[PBEsol+DMFT at 600 K with a fixed double counting, paramagnetic] CdTi2Te4 in Fd-3m, double counting: fixed, bands: pbesol, kelvin: 600: paramagnetic DMFT band gap = 0.0 eV, ratio of the DMFT effective mass to the band mass = 2.33, γ per formula unit (DMFT) = 67.3 mJ/(mol K²), DMFT long-time local moment along one axis in the paramagnetic state, maximum over sites = 0.89 Bohr magnetons, maximum instantaneous local moment along a single axis (DMFT) = 1.65 Bohr magnetons
[r2SCAN+DMFT at 600 K with a fixed double counting, paramagnetic] RbTiTe₂ in R3̄m, no. 166, double counting: fixed, bands: r2scan, kelvin: 600: paramagnetic DMFT band gap = 0.0 eV, DMFT long-time local moment along one axis in the paramagnetic state, maximum over sites = 0.92 Bohr magnetons, maximum instantaneous local moment along a single axis (DMFT) = 1.60 Bohr magnetons
[r2SCAN+DMFT at 600 K with a fixed double counting, paramagnetic] Mn₂Co₂Al₃ in I4/mmm, no. 139, double counting: fixed, kelvin: 600: paramagnetic DMFT band gap = 0.0 eV, maximum instantaneous local moment along a single axis (DMFT) = 2.83 Bohr magnetons
[r2SCAN+DMFT at 600 K with a fixed double counting, paramagnetic] Mn₃CdN in Pm3̄m, no. 221, double counting: fixed, kelvin: 600: paramagnetic DMFT band gap = 0.0 eV, maximum instantaneous local moment along a single axis (DMFT) = 3.29 Bohr magnetons
[PBEsol+DMFT at 600 K with a fixed double counting, paramagnetic] Co₂RhBi₃ in P6₃/mcm, no. 193, double counting: fixed, kelvin: 600: paramagnetic DMFT band gap = 0.0 eV, ratio of the DMFT effective mass to the band mass = 1.60, γ per formula unit (DMFT) = 22.1 mJ/(mol K²), DMFT long-time local moment along one axis in the paramagnetic state, maximum over sites = 0.47 Bohr magnetons, maximum instantaneous local moment along a single axis (DMFT) = 1.48 Bohr magnetons
[r2SCAN+DMFT at 600 K with no U on the anions, paramagnetic] CuB2O4 in I-4, double counting: following, bands: r2scan, kelvin: 600: paramagnetic DMFT band gap = 2.4 eV, DMFT long-time local moment along one axis in the paramagnetic state, maximum over sites = 0.80 Bohr magnetons, maximum instantaneous local moment along a single axis (DMFT) = 0.91 Bohr magnetons; vs measured: CuB2O4 (I-42d): optical gap 3.8 eV (onset of charge-transfer absorption; weaker crystal-field absorption at 1.35-2.5 eV)
[PBEsol+DMFT at 600 K with a fixed double counting, paramagnetic] Sr₃NiPt₅ in P3̄m1, no. 164, double counting: fixed, kelvin: 600: paramagnetic DMFT band gap = 0.0 eV, ratio of the DMFT effective mass to the band mass = 1.16, γ per formula unit (DMFT) = 20.8 mJ/(mol K²), DMFT long-time local moment along one axis in the paramagnetic state, maximum over sites = 0.15 Bohr magnetons, maximum instantaneous local moment along a single axis (DMFT) = 0.99 Bohr magnetons
[PBEsol+DMFT at 600 K with J = 0.77 eV, paramagnetic] perovskite SrCrO₃, j: 0.77, double counting: following, bands: pbesol, kelvin: 600: paramagnetic DMFT band gap = 0.0 eV, ratio of the DMFT effective mass to the band mass = 3.27, γ per formula unit (DMFT) = 26.0 mJ/(mol K²), DMFT long-time local moment along one axis in the paramagnetic state, maximum over sites = 1.73 Bohr magnetons, maximum instantaneous local moment along a single axis (DMFT) = 2.30 Bohr magnetons
[PBEsol+DMFT at 600 K with a fixed double counting, paramagnetic] Rh₄SnV₃O₁₆ in Pmm2, no. 25, double counting: fixed, bands: pbesol, kelvin: 600: paramagnetic DMFT band gap = 0.0 eV, DMFT long-time local moment along one axis in the paramagnetic state, maximum over sites = 0.51 Bohr magnetons, maximum instantaneous local moment along a single axis (DMFT) = 1.52 Bohr magnetons
[r2SCAN+DMFT at 600 K with U = 2.1 eV, J = 0.82 eV and a fixed double counting, paramagnetic] L10 FePd, u: 2.1, j: 0.82, double counting: fixed, bands: r2scan, kelvin: 600: paramagnetic DMFT band gap = 0.0 eV, DMFT long-time local moment along one axis in the paramagnetic state, maximum over sites = 2.54 Bohr magnetons, maximum instantaneous local moment along a single axis (DMFT) = 2.85 Bohr magnetons
[PBEsol+DMFT at 600 K, paramagnetic] CrNb₆O₄ in P4/mmm, no. 123, double counting: following, bands: pbesol, kelvin: 600: paramagnetic DMFT band gap = 0.0 eV, DMFT long-time local moment along one axis in the paramagnetic state, maximum over sites = 2.07 Bohr magnetons, maximum instantaneous local moment along a single axis (DMFT) = 2.84 Bohr magnetons
[r2SCAN+DMFT at 600 K with a fixed double counting, paramagnetic] alpha-NiS in P6₃/mmc, no. 194, double counting: fixed, bands: r2scan, kelvin: 600: paramagnetic DMFT band gap = 0.0 eV, DMFT long-time local moment along one axis in the paramagnetic state, maximum over sites = 0.23 Bohr magnetons, maximum instantaneous local moment along a single axis (DMFT) = 1.10 Bohr magnetons; vs measured: NiS (hexagonal NiAs-type, low-temperature phase, P63/mmc): band gap 0.15 eV (single crystal, optical reflectivity)